compound, symmetry, system, theory, remark, volume [Å³ per atom], observed
MoPt2-type VNi2, -, -, DFT (PBEsol), -, 11.0, volume 11.57 Å³/atom (diffraction)
hcp Nb, P63/mmc, -, SevenNet-l3i5 (machine-learned potential), -, 19.0, Nb (Im-3m): volume 18.07 Å³/atom (diffraction)
monoclinic Zr2Se3S, "Cm, monoclinic", -0.5% biaxial strain in the (100) plane, DFT-LDA, -, 22.7, -
trigonal Sn3Ge2C, "P3m1, trigonal", -3.6% biaxial strain in the (0001) plane, optB88-vdW, -, 23.1, -
rhombohedral CdZnAsCl, "R3m, rhombohedral", at 1 GPa, PET-MAD-S 1.6 (machine-learned potential), -, 25.1, -
tetragonal Mn3NiN, "P-4m2, tetragonal", +1.2% biaxial strain in the (001) plane, SevenNet-l3i5 (machine-learned potential), doubtful, 11.4, unstrained Mn3NiN (Pm-3m): volume 11.74 Å³/atom (diffraction)
orthorhombic EuAuSn2, "Cmcm, orthorhombic", -, PBE+U, -, 27.3, -
tetragonal LiInO2, "I41/amd, tetragonal", +1.2% biaxial strain in the (001) plane, AM05, -, 11.3, -
monoclinic Cu2CoSnS4, "C2, monoclinic", -, DFT (PBE), -, 19.7, Cu2CoSnS4 (I-42m): volume 19.63 Å³/atom (diffraction)
rhombohedral BaCaTi2O6, "R3m, rhombohedral", -, MACE-MPA-0 (machine-learned potential), -, 12.7, -
orthorhombic Ag4Cu3Al, "Pmm2, orthorhombic", +1% biaxial strain in the (100) plane, EAM (force field), -, 15.5, -
trigonal KLiS2, "P3m1, trigonal", -, SevenNet-0+D3(BJ) (machine-learned potential), -, 23.5, -
monoclinic Li2TeO3, "C2/c, monoclinic", -1.2% biaxial strain in the (001) plane, PBE+D3(BJ), -, 12.7, unstrained Li2TeO3 (C2/m): volume 27.53 Å³/atom (diffraction)
tetragonal NbZrO4, "P-4m2, tetragonal", -, DFT (PBEsol), -, 10.7, -
hexagonal Hf2TcFe3, "P63/mmc, hexagonal", -, DFT (PBE), -, 14.7, -
monoclinic Pt2SSe3, "Pm, monoclinic", -, PBE+D3(BJ), -, 19.2, -